When Ba2 O6 Pb1 Zr1 [No. 12] is calculated with DFT (PBEsol), the electron effective mass is 0.37 m_0. We ran DFT (r2SCAN) on Cu1 Ge1 Li1 Se3 [No. 1] (1 + 1 superlattice) and found that its harmonic mean of the directional hole effective masses is 0.260 m_0. When scheelite-type SrMoO4 [No. 88] is calculated with DFT (r2SCAN), the electron effective mass is 2.48 m_0. When As1 Mo1 P1 [No. 26] (1 + 1 superlattice) is calculated with OFR2 (remark: doubtful: it includes the strain energy of another functional's geometry), the formation energy from the elements is -0.37 eV/atom. When AlB2-type TaB2 [P6/mmm] is calculated with PET-OMAD-S (machine-learned potential), the volume per atom is 9.0 Å3/atom. In the lab, it shows a volume of 8.98 Å³/atom (diffraction). When Cd2 Co1 Cu3 Mg2 [No. 123] (2 + 2 superlattice) is calculated with DFT (r2SCAN), the D(E) averaged from about 0.4 eV below to about 0.4 eV above EF is 0.340 states/eV per atom and the spin polarisation of the electronic states near the Fermi level is -14.85 %. We ran DFT (PBEsol) on Al4 Mn2 Ni1 Pd1 [No. 47] (1 + 1 superlattice) and found that its formation energy from the elements is -0.51 eV/atom. When Mn1 S2 [No. 194] is calculated with rev-vdW-DF2, the formation energy from the elements is -0.63 eV/atom. As measured, Mn1 S2 (hauserite, Pa-3) has a formation enthalpy of -223.8 kJ/mol (298.15 K).